Calculated properties

β-cristobalite silicon(IV) oxide [I-42d], uniaxial strain ε = +3% along [100] by PBEsol (remark: without LO-TO splitting) → highest-frequency Γ mode without LO–TO splitting 1127 cm^-1; vs expt.: unstrained SiO2 (rutile (stishovite), P42/mnm): highest zone-centre phonon = 967 cm⁻¹ (Raman scattering)
ordered Ga0.75Al0.25P0.25As0.75 [R3m], at 4 GPa by PBEsol (remark: without LO-TO splitting) → highest-frequency Γ mode without LO–TO splitting 397 cm^-1
Sc4S3 [R-3m] by r2SCAN+rVV10 (remark: without LO-TO splitting) → highest-frequency Γ mode without LO–TO splitting 342 cm^-1
ordered AlP0.2As0.8 [I-4m2] by PBEsol (remark: without LO-TO splitting) → highest-frequency Γ mode without LO–TO splitting 428 cm^-1
B3N2P [C222], at 6 GPa by r²SCAN (remark: without LO-TO splitting) → highest-frequency Γ mode without LO–TO splitting 1138 cm^-1
RuNi2Cu [P-6m2], +0.5% (11-20) biaxial strain by PBEsol (remark: without LO-TO splitting) → highest-frequency Γ mode without LO–TO splitting 282 cm^-1
NaAlAsH [P63mc], uniaxial strain ε = -1% along [11-20] by PBEsol (remark: without LO-TO splitting) → highest-frequency Γ mode without LO–TO splitting 1604 cm^-1
SrSnPbTe3 [Imm2], lattice parameters set to CaSnPbTe3 values by PBEsol (remark: without LO-TO splitting) → highest-frequency Γ mode without LO–TO splitting 164 cm^-1
Li4OCl2 [I4/mmm] by r2SCAN+D3(BJ)-ATM (remark: without LO-TO splitting) → highest-frequency Γ mode without LO–TO splitting 623 cm^-1
VW [Fd-3m], lattice parameters set to TaW values by LDA (remark: without LO-TO splitting) → highest-frequency Γ mode without LO–TO splitting 225 cm^-1
Ni5Al3 [Cmmm], +2% (100) biaxial strain by HSE06 (remark: without LO-TO splitting) → highest-frequency Γ mode without LO–TO splitting 397 cm^-1
Cu3Au-type NbIr3, uniaxial strain ε = +3% along [110] by PBEsol (remark: without LO-TO splitting) → highest-frequency Γ mode without LO–TO splitting 177 cm^-1
BaZn3In [I4mm] by PBEsol (remark: without LO-TO splitting) → highest-frequency Γ mode without LO–TO splitting 160 cm^-1
CaF2 [Fm-3m], +3.38% shear strain between [110] and [001] by vdW-DF3-opt1 (remark: without LO-TO splitting) → highest-frequency Γ mode without LO–TO splitting 331 cm^-1; vs expt.: unstrained CaF2 (fluorite, Fm-3m): highest zone-centre phonon = 320 cm⁻¹ (Raman spectroscopy)
Pt3Ni2 [C2/m] by PET-OMat-S (machine-learned potential) (remark: without LO-TO splitting) → highest-frequency Γ mode without LO–TO splitting 209 cm^-1
Cd4Hg2S4TeSe [P1], +1.5% (001) biaxial strain by r²SCAN (remark: without LO-TO splitting) → highest-frequency Γ mode without LO–TO splitting 275 cm^-1
SrPtO3 [Imma], +2% (100) biaxial strain by r²SCAN (remark: without LO-TO splitting) → highest-frequency Γ mode without LO–TO splitting 624 cm^-1
WMnMoAl [F-43m], on the lattice of WMnFeAl by PBEsol (remark: without LO-TO splitting) → highest-frequency Γ mode without LO–TO splitting 413 cm^-1
Sc4HfNbCo6 [I4/mmm] by r²SCAN (remark: without LO-TO splitting) → highest-frequency Γ mode without LO–TO splitting 282 cm^-1
La2PdGa [Amm2] by SevenNet-l3i5 (machine-learned potential) (remark: doubtful: it relaxed to a cell whose proportions differ from the given one's by over 8%; without LO-TO splitting) → highest-frequency Γ mode without LO–TO splitting 139 cm^-1
ordered Zn0.2Cd0.8S0.2Se0.8 [Imm2] by PET-OMat-S (machine-learned potential) (remark: without LO-TO splitting) → highest-frequency Γ mode without LO–TO splitting 254 cm^-1
Li2SiS3 [Cmc21], at 8 GPa by r²SCAN (remark: without LO-TO splitting) → highest-frequency Γ mode without LO–TO splitting 636 cm^-1
Ga5N2As2Sb [R3m], -1% (0001) biaxial strain by SevenNet-0 (machine-learned potential) (remark: without LO-TO splitting) → highest-frequency Γ mode without LO–TO splitting 476 cm^-1
Sc3NiGa2Al3 [P-62m] by PET-OMat-S (machine-learned potential) (remark: without LO-TO splitting) → highest-frequency Γ mode without LO–TO splitting 354 cm^-1